First-principles data

Cs2PbCdCl6 (P4/mmm) was studied in PBEsol, where its theoretical band gap equals 1.04 eV.

Within PBEsol, KNa2BN2 (I4/mmm) is found to have an energy of formation of -0.55 eV per atom.

Within SevenNet-l3i5 (machine-learned potential), AlIn5N6 (Cm) (remark: without LO-TO splitting) is found to have a top optical phonon of 605 cm⁻¹.

Within HSE06, Ba2ZrTiO6 (I4/mmm) (constrained to the Sr2ZrTiO6 lattice) is found to have a theoretical band gap of 4.04 eV. Experiment gives unstrained Ba2ZrTiO6 (alloy, Pm-3m) a band gap of 3.3 eV (diffuse reflectance).

Ba2SrTi3O9 (Amm2) (biaxially strained by +1.6% in the (001) plane, cell otherwise fixed) was studied in rigid-ion Morse (force field) (remark: doubtful), where its energy relative to the unstrained cell equals 7.720 meV/atom and its mean in-plane stress, positive in tension equals 5.906 GPa.

Within r2SCAN, Ti3Co3GeSi2 (P-6) is found to have a volume of 13.0 Å³ per atom.

Within PBEsol, MgNi2In (Fm-3m) (on the lattice of MgAg2In) (remark: without LO-TO splitting) is found to have a top optical phonon of 179 cm⁻¹.

RuNi2Si6 (I4/mmm) was studied in RPBE, where its density of states within about 0.2 eV of the Fermi level equals 0.286 states/eV per atom.

Within PET-OMAD-S (machine-learned potential), Cd2ZnS3 (P3m1) (constrained to the Cd2ZnSe3 lattice) is found to have an elastic constant C44 of 19.90 GPa, a Poisson's ratio (Hill average) of 0.233, a longitudinal speed of sound in a polycrystal of 3.925 km/s, a transverse speed of sound in a polycrystal of 2.315 km/s and an elastic Debye temperature of 257.3 K.

Within PBE, ZrMo5N6 (C2/m) (constrained to the ZrTi5N6 lattice) is found to have a mean distance to the nearest neighbour of 2.083 Å and a mean distance from the Mo site to its 6 nearest neighbours of 2.170 Å.

HfSi4C5 (P3m1) was studied in PET-MAD-S 1.6 (machine-learned potential), where its energy of formation equals -0.22 eV per atom.

Within LDA, RhCuAl4 (P4/mmm) (under an applied pressure of 10 GPa) is found to have a density of states within about 0.2 eV of the Fermi level of 0.431 states/eV per atom.

Within PBEsol, Fe4CoNi3 (I4/mmm) (uniaxial [001] strain of -1.5%) is found to have a net moment of 1.67 μB per atom.

Within WC, cubic titanium(IV) oxide (Fm-3m) (remark: doubtful: it includes the strain energy of another functional's geometry) is found to have an energy relative to the rutile structure of 226.4 meV/atom.

Within PBE, NbWFe2Ga4Ge4 (I-42m) (remark: not the ground state) is found to have a density of states within about 0.4 eV of the Fermi level of 0.570 states/eV per atom, a spin polarisation near the Fermi level of -13.45 % and a largest spin moment on one atom of 1.695 μB.

Within vdW-DF, Pt5Ni3Ge2Si6 (Pm) (+0.75% uniaxial strain along [100]) is found to have a density of states within about 0.4 eV of the Fermi level of 0.302 states/eV per atom.

Within LDA, Hf3SnO8 (P-43m) is found to have a mean electron mass of 0.84 electron masses.

Within HSE06@PBE, InGa3Se2S2 (P3m1) (under an applied pressure of 1.5 GPa) is found to have a theoretical smallest direct gap of 1.734 eV.

Within LDA, KMgLaMoO6 (F-43m) (remark: doubtful: it includes the strain energy of another functional's geometry) is found to have an energy of formation of -2.85 eV per atom.

B4N3P (Cm) (ε_biax = +0.75% in the (001) plane) was studied in PBEsol, where its hole mass (harmonic mean over directions) equals 0.350 m_e, its energy relative to the unstrained cell equals 1.633 meV/atom and its mean in-plane stress, positive in tension equals 4.887 GPa.

Within HSE06@PBE, BaSiN2 (R3m) (on the lattice of PbSiN2) is found to have a theoretical band gap of 1.37 eV. When unstrained BaSiN2 (Cmce) is measured, the band gap is 4.1 eV (powder, diffuse reflectance).

Within r2SCAN, In3Te2S (P-3m1) (ε_biax = +1.5% in the (0001) plane) is found to have a lattice constant a of 4.349 Å, a lattice constant c of 10.23 Å, a density of 6.259 g/cm³, a mean distance to the nearest neighbour of 2.982 Å, a shortest distance from S to its first shell of neighbours of 2.901 Å and a longest distance from S to its first shell of neighbours of 2.901 Å.

beta-cobalt metal was studied in PBEsol, where its elastic constant C12 equals 196.1 GPa, its elastic constant C44 equals 163.2 GPa, its largest spin moment on one atom equals 1.630 μB, its Poisson's ratio (Hill average) equals 0.295, its longitudinal speed of sound in a polycrystal equals 6.469 km/s and its transverse speed of sound in a polycrystal equals 3.489 km/s. In the lab, it shows a C12 of 160 GPa (298 K), a C44 of 92 GPa (298 K) and a Poisson's ratio of 0.337 (β (fcc), 298 K). In the lab, Co (P63/mmc) shows a longitudinal speed of sound of 5.73 km/s (polycrystal) and a transverse speed of sound of 3.1 km/s (293 K). In the lab, Co (cubic close-packed (fcc), nanocrystalline, Fm-3m) shows an ordered moment of 1.8 μB (film, 21.6 nm, for Co, 300 K, SQUID magnetometry).

PtGe (F-43m) was studied in LDA, where its volume equals 20.8 Å³ per atom. As measured, PtGe (Pnma) has a volume of 16.14 Å³/atom (diffraction).